With r2SCAN, we obtain for hexagonal BaGe2Rh3 (P6/mmm, #191) (remark: doubtful: the k-mesh, or the interpolation on it, may be too coarse) a density of states within about 0.2 eV of the Fermi energy of 0.262 states/eV per atom.
With PET-OMat-S (machine-learned potential), we obtain for ZrMoN (P4/nmm) an average volume per atom of 13.6 A^3/atom.
Calculations on rhombohedral FeLa2MnO6 (R-3, #148) with SevenNet-l3i5 (machine-learned potential) yield an average volume per atom of 12.5 A^3/atom.
With HSE12s, we obtain for hexagonal HfN3Zr2 (P-6m2, #187) a density of states within about 0.4 eV of the Fermi energy of 0.203 states/eV per atom.
Calculations on Pd3S2 (R32) with PBEsol yield a computed band-gap energy of 0.00 eV.
With HSE06, we obtain for Nb3AsP2 (P-6m2) a formation energy of -1.07 eV/atom.
With HSEsol, we obtain for V4CrMn (P4/mmm) a min. optical phonon freq. at Γ (imag. as negative) of 65.59 cm^-1.
With HSE06, we obtain for tetragonal GeMnNa2S4 (I-4, #82) an average volume per atom of 24.1 A^3/atom.
With HSE06, we obtain for Sc4Zn3CuSn4 (Imm2) an average volume per atom of 19.7 A^3/atom.
Calculations on monoclinic Mo2SSe2Te (Pm, #6) with rVV10 yield a formation energy of -0.56 eV/atom.
When Co (P63/mmc) is measured, the saturation moment per atom is 1.72 μB (bulk). Calculations on hcp Co (P6_3/mmc, #194) with HSE06 (remark: doubtful: it relaxed to a cell whose proportions differ from the given one's by over 8%) yield a net magnetization of 2.15 μB per atom.
Experiment gives unstrained CdO3Sn (Pnma) a band gap of 3.0 eV (powder). Calculations on monoclinic CdO3Sn (P2_1/m, #11) (uniaxial [010] strain of -2.25%, laterally clamped) with PBEsol yield a computed band-gap energy of 0.87 eV.
Calculations on monoclinic BaC2 (C2/c, #15) with HSE06 yield a computed lowest direct band-gap energy E_dir of 3.181 eV.
Calculations on rhombohedral S3V2 (R-3c, #167) (pressurized to 4 GPa) with HISS yield a density of states within about 0.2 eV of the Fermi energy of 0.165 states/eV per atom.
With TASK, we obtain for RbBa2TaO5 (Immm) a computed band-gap energy of 4.56 eV.
Measurements on HfO2 (P21/c) at ambient pressure find a highest zone-centre phonon of 773 cm⁻¹ (Raman scattering). With r2SCAN, we obtain for t-HfO2 (pressurized to 7.5 GPa) (remark: without LO-TO splitting) a highest-frequency Γ mode without LO–TO splitting of 707 cm^-1.